Hf2Pt3Al [R-3m] by HSE (remark: without LO-TO splitting) => highest-frequency Γ mode without LO–TO splitting 383 cm^-1
La5YIn2N2 [I4/mmm] by r²SCAN => calculated density 6.558 g/cc, average distance from each atom to its closest neighbor 2.720 Å, a 7.250 Å, lattice parameter c 10.03 Å, average distance from the Y site to its 2 nearest neighbors 2.373 Å
K2InI5 [C2] by AM05 => calculated bandgap 1.96 eV
TiSn2SSe5 [P3m1] by r2SCAN+rVV10 => mean atomic volume 24.5 Å³ per atom
SnGe7C4 [P3m1] by r²SCAN (remark: without LO-TO splitting) => highest-frequency Γ mode without LO–TO splitting 674 cm^-1
strontium pyroantimonate [Imma], (001) plane strained biaxially by -1.6% by MACE-MPA-0 (machine-learned potential) => mean atomic volume 13.8 Å³ per atom
Pd2NiSn [P4/mmm] by GGA-PBEsol => θD^el 350.3 K
NaIrSSe [R3m] by r²SCAN => mean atomic volume 23.2 Å³ per atom
Co2PdPt5 [I4/mmm], +1.2% uniaxial strain along [001] by GGA-PBEsol => net magnetic moment μ 0.72 μB/atom
Mo3Ag [Cmmm] by GGA-PBEsol => mean atomic volume 15.6 Å³ per atom
tetragonal strontium acetylide, (100) plane strained biaxially by +1% by DFT-LDA => mean atomic volume 18.0 Å³ per atom [expt.: unstrained SrC2 (I4/mmm): volume = 19.09 Å³/atom (diffraction)]
Hf2RhNiCu2Al2 [P-4m2] by r²SCAN => electronic DOS in a window of about ±0.2 eV centered on the Fermi energy 0.533 states/eV per atom
AgCuAl2S4 [I-42m] by DFT-LDA => formation enthalpy -0.86 eV/atom
wurtzite magnesium selenide [P63mc] by BLYP (remark: without LO-TO splitting) => highest-frequency Γ mode without LO–TO splitting 294 cm^-1
HfV2Ga4 [I4/mmm] by PBEsol+DMFT => largest persistent d-electron local moment in the paramagnet 0.218 μ_B, max. d-shell μ_inst 1.896 μ_B, quasiparticle mass renormalization 1.243
TiZrS3Se [Cm] by rVV10 => mean atomic volume 22.1 Å³ per atom
InAl2GaAs2Sb2 [Pm], (010) plane strained biaxially by +1.5% by GGA-PBEsol (remark: without LO-TO splitting) => highest-frequency Γ mode without LO–TO splitting 338 cm^-1
SrAu2Al [R-3m] by HSE12s => electronic DOS in a window of about ±0.2 eV centered on the Fermi energy 0.391 states/eV per atom, ⟨vF⟩ 8.679 10⁵ m/s
SrMgZrPt2 [I-4m2] by PET-OMat-S (machine-learned potential) => formation enthalpy -0.83 eV/atom
MgBe2F6 [P-31m] by HSE06+BSE => lowest direct exciton binding energy 1.583 eV, EX (lowest bright state) 9.426 eV, 589 nm refractive index with excitonic contributions included 1.499
sodium hexafluoroplatinate(IV) [Fm-3m] by GGA-PBEsol => formation enthalpy -1.99 eV/atom
InB4NP4 [R3m] by GGA-PBEsol (remark: without LO-TO splitting) => highest-frequency Γ mode without LO–TO splitting 971 cm^-1
alpha-molybdenum(IV) telluride, uniaxial strain ε = +2% along [11-20] by rev-vdW-DF2 => mean atomic volume 25.9 Å³ per atom [expt.: unstrained MoTe2 (P63/mmc): volume = 24.96 Å³/atom (diffraction)]
CsCdHgGaSe4 [C2] by r2SCAN+D4 (remark: doubtful: it includes the strain energy of another functional's geometry) => ΔE_mix vs. I222 CsHg2GaSe4 and I222 CsCd2GaSe4 11.27 meV/atom